Calculated properties

Within PBE, ZrHfMo2Si4 [Pmm2, No. 25] is found to have a volume of 16.5 Å³ per atom. Within MACE-MPA-0 (machine-learned potential), MgSnO2 [P-6m2, No. 187] is found to have a volume of 15.5 Å³ per atom. CoNi2Cu2 [R3m, No. 160] (-0.75% (0001) biaxial strain) was studied in MACE-MPA-0 (machine-learned potential), where its volume equals 11.2 Å³ per atom. Within PET-OMat-S (machine-learned potential), CuAu-I Ga0.5Al0.5As is found to have a volume of 23.7 Å³ per atom. Within rev-vdW-DF2, tungstenite (tungsten disulfide) [P6_3/mmc, No. 194] is found to have a volume of 18.0 Å³ per atom. In experiments on it, the volume is 17.68 Å³/atom (diffraction). Within GFN1-xTB (tight binding), AlB5P6 [P-62m] (at 6 GPa) is found to have a volume of 14.8 Å³ per atom. Within PBEsol, Sr2Ca2As2O [Cmm2, No. 35] is found to have a volume of 24.5 Å³ per atom. Within r2SCAN+SOC, rutile-type iridium oxide (uniaxial strain ε = -3% along [110]) is found to have a volume of 10.4 Å³ per atom. As measured, unstrained IrO2 (P42/mnm) has a volume of 10.68 Å³/atom (diffraction). zinc-blende ZnTe was studied in PET-MAD-S 1.6+D3(BJ) (machine-learned potential), where its volume equals 28.0 Å³ per atom. In experiments on it, the volume is 28.22 Å³/atom (diffraction). Within PET-OMat-S (machine-learned potential), Zr3Ti3Hg2 [R32] is found to have a volume of 19.9 Å³ per atom. Within PBE, Ho2Ni17C3 [R-3m, No. 166] is found to have a volume of 11.6 Å³ per atom. MgHfS3 [P4mm, No. 99] was studied in PET-OMAD-S+D3(BJ) (machine-learned potential), where its volume equals 23.8 Å³ per atom. Within r2SCAN+D3(BJ), ZnSn3O4 [I4mm, No. 107] (uniaxial strain ε = -1% along [001]) is found to have a volume of 16.6 Å³ per atom. Au3Cu [Pm-3m, No. 221] (uniaxial strain ε = +2% along [001]) was studied in r2SCAN+D4, where its volume equals 16.0 Å³ per atom. As measured, unstrained Au3Cu (Pm-3m) has a volume of 17.07 Å³/atom (diffraction). Within rigid-ion Morse (force field), TiGeO4 [Cmmm, No. 65] (+1% (100) biaxial strain) is found to have a volume of 10.1 Å³ per atom. TlSe [Fm-3m] was studied in PET-OMAD-S (machine-learned potential), where its volume equals 26.2 Å³ per atom. Experimentally, TlSe (I4/mcm) has a volume of 28.02 Å³/atom (diffraction). Within PBE+D3(BJ), Ti2Sn3S10 [C2/m, No. 12] (uniaxial strain ε = +0.75% along [010]) is found to have a volume of 21.1 Å³ per atom. TiSiO4 [Cmmm] (-1.5% biaxial strain in the (010) plane) was studied in PBEsol, where its volume equals 8.9 Å³ per atom. Within rev-vdW-DF2, rock-salt germanium selenide is found to have a volume of 23.1 Å³ per atom. When GeSe (Pnma) is measured, the volume is 22.57 Å³/atom (diffraction). ordered Si0.5Ge0.5 [Cm, No. 8] (-1.6% (001) biaxial strain) was studied in CHGNet 0.3.0 (machine-learned potential), where its volume equals 21.8 Å³ per atom. cubic diamond (carbon) (P = 1.5 GPa) was studied in GFN1-xTB (tight binding), where its volume equals 5.6 Å³ per atom. As measured, C (Fd-3m) at ambient pressure has a volume of 5.67 Å³/atom (323 K, diffraction). Within PBEsol, ordered In0.8Al0.2Sb [Imm2, No. 44] (P = 0.5 GPa) is found to have a volume of 33.1 Å³ per atom. 2H-silver (+0.75% (0001) biaxial strain) was studied in PBE, where its volume equals 18.1 Å³ per atom. Measurements on unstrained Ag (P63/mmc) find a volume of 17.81 Å³/atom (diffraction). Within PBE, CdS (cadmium sulfide) [P6_3mc, No. 186] is found to have a volume of 25.9 Å³ per atom. Experimentally, CdS (F-43m) has a volume of 24.81 Å³/atom (diffraction).